1. Bi1 Se4 V1 (Cmcm, orthorhombic): PET-OMat-S (machine-learned potential) atomic volume 32 Å³ per atom
2. Nb1 Si8 V2 W1 (Pmmm, orthorhombic), 2 GPa: GGA-PBE atomic volume 13 Å³ per atom
3. CdH2O2 (P-3m1), +4.5% uniaxial strain along [11-20]: DFT-LDA atomic volume 9 Å³ per atom; vs experiment: unstrained CdH2O2 (Cm): volume = 9.85 Å³/atom (diffraction)
4. Ni4SiGe (P-6m2): GGA-PBEsol atomic volume 11 Å³ per atom
5. O8 Ti3 Zr1 (P-4m2, tetragonal), -2.4% (001) biaxial strain: rigid-ion Morse (force field) atomic volume 12 Å³ per atom
6. zinc-blende indium antimonide (F-43m, cubic): DFT-LDA atomic volume 34 Å³ per atom; vs experiment: volume = 33.98 Å³/atom (diffraction)
7. CdZn3Se4 (P-43m), +1.6% biaxial strain in the (001) plane: Stillinger-Weber (force field) atomic volume 24 Å³ per atom
8. Ag3 Cl5 Cu2 (C2/m, monoclinic), -1% (010) biaxial strain: GGA-PBEsol atomic volume 21 Å³ per atom
9. rock-salt CsCl (Fm-3m): PET-MAD-S 1.6 (machine-learned potential) atomic volume 43 Å³ per atom; vs experiment: volume = 43.24 Å³/atom (diffraction)
10. N5 Nb3 Ti2 (I4/mmm, tetragonal): GGA-PBE atomic volume 10 Å³ per atom
11. Ag2In3 (C2/m), at 2 GPa: GGA-PBEsol atomic volume 20 Å³ per atom
12. Cd1 Hg1 Te2 (R3m, rhombohedral), ε_[0001] = +1.5%, uniaxial: PET-OMat-S (machine-learned potential) atomic volume 37 Å³ per atom
13. cubic perovskite SrNbO3 (Pm-3m, cubic), -1.5% (110) biaxial strain: PET-OMat-S (machine-learned potential) atomic volume 13 Å³ per atom; vs experiment: unstrained SrNbO3 (Pnma): volume = 13.07 Å³/atom (diffraction)
14. GeSi3 (R3m), -2.4% uniaxial strain along [0001]: PET-OMat-S (machine-learned potential) atomic volume 21 Å³ per atom
15. Ga2 In1 N3 (R3, rhombohedral), +1.2% (0001) biaxial strain: SevenNet-0 (machine-learned potential) atomic volume 13 Å³ per atom
16. Mg2 Mn2 Se1 Te3 (P3m1, trigonal): WC (remark: not the ground state) atomic volume 24 Å³ per atom